Simulation summary

AuCuRh8 (P4/m, No. 83) by DFT (LDA) → DOS within ~0.4 eV of EF 1.400 states/eV per atom
SiSSe (Ima2, No. 46), biaxially strained by +2% in the (010) plane, cell otherwise fixed by B1WC → calculated VBM–CBM gap 3.63 eV
TiV3C2 (P3m1) by HISS (remark: without LO-TO splitting) → ω_max(Γ) 706 cm⁻¹
LaNaSe2 (P-3m1, No. 164) by DFT-PBEsol → frequency of the lowest Γ-point optical mode (negative values denote imaginary frequencies) 77.91 cm⁻¹, orientationally averaged electronic relative permittivity εr,∞ 5.962, isotropic average of the lattice thermal conductivity tensor at 300 K 2.008 W/m·K, basal-plane (⊥ c) lattice thermal conductivity at T = 300 K 2.568 W/m·K, lattice contribution to the c-axis thermal conductivity at 300 K 0.888 W/m·K, lattice thermal conductivity (κxx + κyy + κzz)/3 at 300 K with one isotope per element 2.021 W/m·K
scandium disilicate (P21/c, No. 14) by DFT-PBEsol → V/N 11.3 Å³ per atom; vs observed: Sc2Si2O7 (C2/m): volume 11.47 Å³/atom (diffraction)
Cu3Au-type SnPt3, -0.5% (111) biaxial strain by MACE-MPA-0 (machine-learned potential) → energy difference ΔE with respect to the unstrained lattice 0.648 meV atom⁻¹, mean in-plane stress σ∥ (positive = tensile) -1.257 GPa
AlCoMn (P4/nmm, No. 129) by vdW-DF → DOS within ~0.2 eV of EF 0.862 states/eV per atom, spin polarization P close to the Fermi level -32.03 %, maximum atom-resolved spin moment 1.307 μB
Zn3Cd3S2Te4 (P3m1, No. 156) by hybrid DFT (HSE06) (remark: without LO-TO splitting) → ω_max(Γ) 313 cm⁻¹
NbTaAl2 (Cmmm) by DFT (LDA) → V/N 16.0 Å³ per atom
In2GaBP4 (Pm, No. 6) by DFT (r2SCAN) → ω_max(Γ) of the simulation cell 653.9 cm⁻¹
CrMoV2 (F-43m, No. 216) by HSE12s → frequency of the lowest Γ-point optical mode (negative values denote imaginary frequencies) 247.9 cm⁻¹
TaSn2ScO6 (Amm2, No. 38) by DFT (LDA) → enthalpy of formation -2.66 eV per atom